PBE predicts that GaAs (space group F-43m) (on the lattice of GaP) (remark: doubtful) has a static dielectric constant κ of 13.7. Experimentally, unstrained GaAs (F-43m) has a static permittivity of 13.1 (300 K). HSE06 predicts that SiO2 (space group P6222) (+4.5% uniaxial strain along [1-100]) has a calculated lowest direct bandgap of 7.498 eV. In experiments on unstrained SiO2 (P42/mnm), the optical gap is 8.75 eV (single crystal, 290 K, optical absorption threshold). MACE-MPA-0 (machine-learned potential) gives CsCl-type TiRu (+1.2% biaxial strain in the (111) plane) an average volume per atom of 14.7 Å³ per atom. As measured, unstrained TiRu (Pm-3m) has a volume of 14.42 Å³/atom (diffraction). SevenNet-l3i5 (machine-learned potential) predicts that CdZn3Te4 (space group P-43m) has an average volume per atom of 31.2 Å³ per atom. LDA gives MoGeSi (space group Cm) a calculated VBM–CBM gap of 0.00 eV. PET-OMAD-S (machine-learned potential) gives SnCO4 (space group I-4) (-1.2% biaxial strain in the (001) plane) an average volume per atom of 12.4 Å³ per atom. PBEsol gives SnGeTe2 (space group R-3m) a calculated lowest direct bandgap of 0.233 eV. PBE predicts that HfTi3O8 (space group P2) has a hole effective mass mh* harmonically averaged over directions of 2.274 m_e.